Computed values

[r²SCAN] Sc₂TeSe₃ [P1], (010) biaxial strain, ε = -4.5%: lowest optical phonon frequency at Γ (imaginary shown as negative) = 50.97 1/cm
[rMS-RPBEl] CaS₂ [I4/mcm]: cell volume per atom = 22.0 Å³ per atom
[GGA-PBEsol] SrW₂Si₂C [P4/mmm]: ρλ figure of merit for basal-plane transport = 12.80 10⁻¹⁶ Ω m², ρλ product along [001] = 42.64 10⁻¹⁶ Ω m², Poisson's ratio νH in the Hill approximation = 0.225, speed of sound (longitudinal, polycrystalline) = 5.946 km s⁻¹, polycrystalline transverse sound velocity = 3.544 km s⁻¹, θD from elastic constants = 461.5 K
[GGA-PBEsol] Ga2Al5As4Sb3 [R3m]: G_VRH = 33.63 GPa, Hill Young's modulus EH = 85.33 GPa, single-crystal elastic constant C11 = 110.7 GPa, single-crystal elastic constant C12 = 40.01 GPa, single-crystal elastic constant C13 = 32.40 GPa, single-crystal elastic constant C33 = 122.5 GPa
[GGA-PBEsol] Hf₆Mo₃TlIn₂ [Cmmm]: cell volume per atom = 19.5 Å³ per atom
[N12-SX] PtTe [R-3m], +2.4% uniaxial strain along [1-100]: theoretical band gap = 0.00 eV; vs measured: unstrained PtTe (R-3m): band gap = 0 eV (a metal, no gap)
[HSE] ScCuRhSi2 [F222]: cell volume per atom = 14.9 Å³ per atom
[LDA] PdSO₄ [C2/c]: theoretical band gap = 1.12 eV
[r2SCAN+D3(BJ)] InGa₂AlAs₄ [Pmm2], (001) biaxial strain, ε = -1.6%: strain-induced change in total energy = 4.384 meV per atom, mean in-plane stress σ∥ (positive = tensile) = -1.880 GPa
[LDA] delafossite AgAlO2 [R-3m], at 6 GPa: cell volume per atom = 10.3 Å³ per atom; vs measured: AgAlO2 (P63/mmc) at ambient pressure: volume = 11.09 Å³/atom (diffraction)
[PET-OMat-S (machine-learned potential)] Rb₃Bi₃Te₂SSe₃ [Cm] (remark: without LO-TO splitting): ω_max(Γ) = 185 1/cm
[r²SCAN] Rb₄HClBr₂ [P2/m]: theoretical Eg (direct) = 4.191 eV
[GGA-PBEsol] YNi₄Al [Cmmm]: cell volume per atom = 13.6 Å³ per atom
[LDA] VNbC₂ [I4₁/amd]: DOS within ~0.2 eV of EF = 0.526 states/eV per atom
[LDA] Y₂ScInN₄ [Pmm2], -2.4% [001] uniaxial strain: theoretical Eg (direct) = 0.641 eV
[SOGGA11] TiTe [I4₁md] (remark: without LO-TO splitting): ω_max(Γ) = 247 1/cm